First-principles data

r2SCAN predicts that a two-dimensional structure of Bi₂OSe₂ has an E_vac − E_VBM of 5.29 eV.
WC gives CaCu5-type YNi₅ a N(E) within ~0.2 eV of E_F of 1.200 states/eV per atom.
PBEsol gives a two-dimensional structure of MnCl₂ (at the lattice parameters of CoCl₂) a nearest-neighbor distance averaged over all atoms of 2.465 Å, a thickness excluding van der Waals radii of 2.978 Å and a Mn-site bond length averaged over the 6 nearest neighbours of 2.465 Å.
PBEsol gives T2-phase NaNbO₃ (-1% (100) biaxial strain) an atomic volume of 11.7 Å3/atom. In the lab, unstrained NaNbO3 (Pbcm) shows a volume of 11.92 Å³/atom (diffraction).
LDA gives InAlO3 (space group P63/mmc) (at 1.5 GPa) an atomic volume of 10.6 Å3/atom.
MACE-MPA-0+D3(BJ) (machine-learned potential) predicts that LaScAl₂O₆ (space group R3) has a Hill shear modulus of 108.2 GPa, an E_Hill of 271.8 GPa, an elastic modulus C11 of 371.4 GPa, an elastic modulus C12 of 135.8 GPa, an elastic modulus C13 of 90.92 GPa and an elastic modulus C33 of 305.4 GPa.
SCAN gives TiMoSe₂Te₂ (space group P6̄m2) (at the lattice parameters of WMoSe₂Te₂) a N(E) within ~0.2 eV of E_F of 0.494 states/eV per atom.
PBEsol predicts that ScLaBiFeO₆ (space group R3) ((0001) plane strained biaxially by +2.4%, remaining dimensions unchanged) has a net spin moment of 0.50 Bohr magnetons per atom.
PBE gives MgZn2O3 (space group Cm) (+2% biaxial strain in the (010) plane) a largest O–ligand distance in the first coordination shell of 2.038 Å and an out-of-plane strain ε_⊥ for the (010) orientation of -1.894 %.
RPBE predicts that TiRu₂Al (space group Fm3̄m) (at the lattice parameters of TiNi₂Al) has an elastic modulus C44 of 125.5 GPa, a VRH Poisson's ratio of 0.317, an aggregate compressional wave velocity V_P of 7.186 km s⁻¹, a polycrystalline transverse sound velocity of 3.717 km s⁻¹ and a Debye characteristic temperature from elastic data of 524.5 K.
r2SCAN+D3(BJ) gives WMo3S6Se2 (space group Cm) (+3% biaxial strain in the (100) plane) a hole conductivity effective mass (directional harmonic mean) of 0.662 m0, a strain energy E_s of 26.74 meV per atom and a mean in-plane stress σ_∥ (positive = tensile) of 7.503 GPa.
LDA predicts that Pb₂SeCTe₅ (space group P3m1) (at the lattice parameters of Sn₂SeCTe₅) has a calculated VBM–CBM gap of 0.00 eV.
r2SCAN gives rutile MgF2 (space group P42/mnm) a frequency of the lowest Γ-point optical mode (negative values denote imaginary frequencies) of 84.37 cm^-1 and an average ε_∞ of 1.952. Measurements on MgF2 (P42/mnm) find an electronic permittivity of 1.91 (rutile).
PBEsol predicts that GaB₂Al₃Sb₆ (space group P31m) has a crystal density of 4.993 g cm⁻³, a nearest-neighbor distance averaged over all atoms of 2.438 Å, a lattice parameter along the a axis of 7.100 Å, a cell length c of 6.877 Å and an avg. 1NN shell distance (Sb site) of 2.431 Å.
r2SCANh predicts that cubic perovskite TlMnF₃ ([001] axis strained uniaxially by +1.5%) has a maximum local spin moment of 4.612 μB. Measurements on unstrained TlMnF3 (cubic perovskite, Pm-3m) find an ordered moment of 4.9 μB (for Mn, 4.2 K, neutron diffraction).
MACE-MPA-0 (machine-learned potential) gives AgPt2ScO4 (space group Immm) (remark: doubtful: it relaxed to a cell whose proportions differ from the given one's by over 8%) a ΔE_f of -1.16 eV atom⁻¹.
PET-MAD-S 1.6 (machine-learned potential) gives GaAl₃As₄ (space group Amm2) (-2.4% (100) biaxial strain) a frequency of the lowest Γ-point optical mode (negative values denote imaginary frequencies) of 62.25 cm^-1.
r2SCAN predicts that Cs₄CaPb₃Br₁₂ (space group Im3̄m) has an atomic volume of 40.8 Å3/atom.
PET-MAD-S 1.6 (machine-learned potential) gives Ge4S7Se (space group R3m) a frequency of the lowest Γ-point optical mode (negative values denote imaginary frequencies) of 82.00 cm^-1.
r2SCAN predicts that LaLuY₂O₆ (space group Pm) ([010] axis strained uniaxially by -1%) (remark: doubtful) has a hole conductivity effective mass (directional harmonic mean) of 1.187 m0.
PBE gives BiVO₂Se₂ (space group Cmmm) a ΔE_f of -0.91 eV atom⁻¹.
LDA predicts that beta-Sn₃N₄ (space group P6₃/m) has a frequency of the lowest Γ-point optical mode (negative values denote imaginary frequencies) of 63.71 cm^-1.
GFN1-xTB (tight binding) predicts that Ti₉Nb (space group P6̄m2) (under 10 GPa) has an atomic volume of 16.2 Å3/atom.
HSE06@PBE predicts that Pb₂InNbO₆ (space group P4/mmm) has a calculated lowest direct band-gap energy E_dir of 3.277 eV.
r2SCAN predicts that Ge₆O (space group P3̄1m) (under 20 GPa) (remark: doubtful: the k-mesh, or the interpolation on it, may be too coarse) has a N(E) within ~0.2 eV of E_F of 0.389 states/eV per atom.
HSE06@PBE predicts that CuAu-type InGaP₂ has a calculated lowest direct band-gap energy E_dir of 1.457 eV. Experiment gives InGaP2 (alloy, F-43m) a band gap of 1.9 eV (295 K).
PBEsol gives cubic SrVO3 (space group Pm-3m) (spins alternating (111) planes) an atomic volume of 11.1 Å3/atom. In experiments on SrVO3 (Pm-3m), the volume is 11.32 Å³/atom (diffraction).
PBE+D3 gives Ga₃PAsSb (space group Imm2) (+2.4% strain along the [001] axis, no transverse cell relaxation) (remark: doubtful: the gap is so narrow that the bands may be inverted) an average electron effective mass of 0.03 m0.
SCAN predicts that wurtzite CdSe (space group P63mc) (+2% uniaxial strain along [0001]) (remark: doubtful: the differences between the cells may be largely numerical noise or rounding) has a frequency of the lowest Γ-point optical mode (negative values denote imaginary frequencies) of 34.61 cm^-1.
SevenNet-0 (machine-learned potential) predicts that BaSrHfTiO₆ (space group P4/nmm) (remark: without LO-TO splitting) has a highest-frequency Γ mode without LO–TO splitting of 842 cm^-1.
SevenNet-0 (machine-learned potential) gives CaIn₂AsP (space group P6₃mc) an elastic modulus C44 of 19.38 GPa.
GW (G0W0 from PBE) gives cubic GaN a calculated lowest direct band-gap energy E_dir of 2.738 eV. Experiment gives it a band gap of 3.23 eV (zincblende, 298 K).